Simulation summary

CoNi$_{2}$Ga in #123, -3% equibiaxial strain in (001)
functional: GGA-PBEsol
volume: 10.7 Å³/atom

CsRbNaAs in #186, at 1 GPa
functional: r²SCAN
volume: 35.9 Å³/atom

Ti2CrN3 in I4/mmm, -1.5% biaxial strain in the (001) plane
functional: DFT-LDA
volume: 8.6 Å³/atom

Cs2CaClI3 in Immm
functional: GGA-PBEsol
volume: 44.5 Å³/atom

CuRh$_{5}$Al$_{9}$ in #146
functional: GGA-PBEsol
volume: 15.1 Å³/atom

Pd$_{2}$NiSi$_{4}$ in #12, uniaxial strain ∥ [100]: -1.6%
functional: GGA-PBEsol
remark: doubtful: it relaxed to a cell whose proportions differ from the given one's by over 8%
volume: 14.5 Å³/atom

B2 PdAl in Pm-3m, +0.8% biaxial strain in the (001) plane
functional: EAM (force field)
volume: 15.7 Å³/atom

MnTaMoIr in #216
functional: rVV10
volume: 15.6 Å³/atom

CaCu5-type LaNi5 in P6/mmm
functional: GGA-PBEsol
volume: 13.7 Å³/atom
expt.: volume = 14.42 Å³/atom (diffraction)

CsCl-type CaHg in Pm-3m
functional: DFT-LDA
volume: 24.4 Å³/atom

Ba$_{2}$RuPbS$_{6}$ in #123, at 3 GPa
functional: MACE-MPA-0 (machine-learned potential)
volume: 24.6 Å³/atom

AgNCO in Pm
functional: DFT-LDA
volume: 12.5 Å³/atom

Mg$_{2}$BiI in #123
functional: PET-OMat-S (machine-learned potential)
volume: 29.5 Å³/atom

NbWSe$_{4}$ in #8
functional: GFN1-xTB (tight binding)
volume: 17.9 Å³/atom

Be$_{2}$BO$_{3}$H in #167
functional: r2SCAN+rVV10
volume: 9.5 Å³/atom

L10 titanium monoaluminide, uniaxial strain ∥ [110]: +2.25%
functional: r2SCAN+rVV10
volume: 16.1 Å³/atom

MgLaYAl in #216
functional: optB88-vdW
volume: 26.7 Å³/atom

Ru$_{3}$Si in #225
functional: r²SCAN
remark: doubtful
volume: 13.5 Å³/atom

sodium indate in #166
functional: HSE
volume: 12.4 Å³/atom

rubidium orthosilicate in #2
functional: r²SCAN
volume: 20.1 Å³/atom

CSi$_{4}$ in #141
functional: GGA-PBEsol
volume: 15.6 Å³/atom

BaLuCuAlO$_{5}$ in #99
functional: MACE-MPA-0 (machine-learned potential)
volume: 12.8 Å³/atom

MnCu4S5 in I-4, -2% biaxial strain in the (001) plane
functional: GGA-PBEsol
volume: 16.7 Å³/atom

Mo$_{3}$WTi$_{2}$C$_{6}$ in #164
functional: HSE
volume: 10.1 Å³/atom

Ru$_{2}$Ir$_{9}$Co in #123, at 3 GPa
functional: r²SCAN
volume: 13.8 Å³/atom

dhcp cobalt metal
functional: MS0
volume: 11.0 Å³/atom
expt.: Co (Fm-3m): volume = 11.13 Å³/atom (diffraction)

φ-AgIn$_{2}$, uniaxial strain ∥ [001]: -1.5%
functional: HSE
volume: 22.6 Å³/atom
expt.: unstrained AgIn2 (I4/mcm): volume = 22.17 Å³/atom (diffraction)

CoIr$_{3}$ in #221
functional: vdW-DF-C09
volume: 13.2 Å³/atom

BaZn$_{2}$ in #74
functional: HSE
volume: 27.0 Å³/atom

Rb$_{2}$K$_{2}$Zn$_{2}$SiGe in #8, Cm-ordered, unlike-pair fraction 50%
functional: GGA-PBEsol
volume: 31.7 Å³/atom

TaPt$_{6}$Sb in #123
functional: r²SCAN
volume: 16.3 Å³/atom

IrNiGe$_{2}$Si$_{2}$ in #166
functional: r²SCAN
volume: 15.2 Å³/atom